## cotunnite (lead chloride) (Pnma)
HSEsol results
calculated band-gap energy: 4.70 eV
observed: band gap 4.86 eV (orthorhombic, 5 K, from n=1 and n=2 excitons, assumed hydrogenic, exciton series)

## CeCo3Ni2 (P6/mmm)
DFT (r2SCAN) results
calculated band-gap energy: 0.00 eV

## FrRbHfF6 (P3m1)
DD-r²SCANH with spin-orbit coupling results
calculated band-gap energy: 11.23 eV

## Cs4AgI3 (Pm-3m)
r²SCAN+rVV10 results
calculated band-gap energy: 2.36 eV

## Li5BO4 (I41/amd)
hybrid DFT (HSE06) results
calculated band-gap energy: 6.41 eV

## Gd2CH2 (P-3m1)
DFT (r2SCAN) results
calculated band-gap energy: 0.00 eV

## paraelectric antimony sulfoiodide (Pnma)
HSE06 with spin-orbit coupling results
calculated band-gap energy: 2.03 eV
observed: optical gap 1.95 eV (paraelectric, 300 K, optical absorption edge)

## Rb5AuSn4 (P-1)
hybrid DFT (HSE06) results
calculated band-gap energy: 1.32 eV

## Ba4SnSbI (Imma)
hybrid DFT (HSE06) results
calculated band-gap energy: 0.43 eV

## Ra2HgBi2 (Ibam)
hybrid DFT (HSE06) results
calculated band-gap energy: 0.31 eV

## CsNaSiF6 (F-43m)
r²SCAN0 results
calculated band-gap energy: 10.62 eV

## LiMgTaO4 (Cmcm)
DFT (r2SCAN) results
calculated band-gap energy: 4.88 eV

## Pb2SnF6 (Cm)
hybrid DFT (HSE06) results
calculated band-gap energy: 4.54 eV

## Cs3PdSb (Cmcm)
r²SCAN+rVV10 results
calculated band-gap energy: 0.00 eV

## Ge2SeS (R3m)
hybrid DFT (HSE06) results
calculated band-gap energy: 0.47 eV
observed: Ge2SeS (alloy, Pnma): band gap 1.28 eV (optical absorption)

## Rb2Pd3S4 (Fmmm)
hybrid DFT (HSE06) results
calculated band-gap energy: 2.14 eV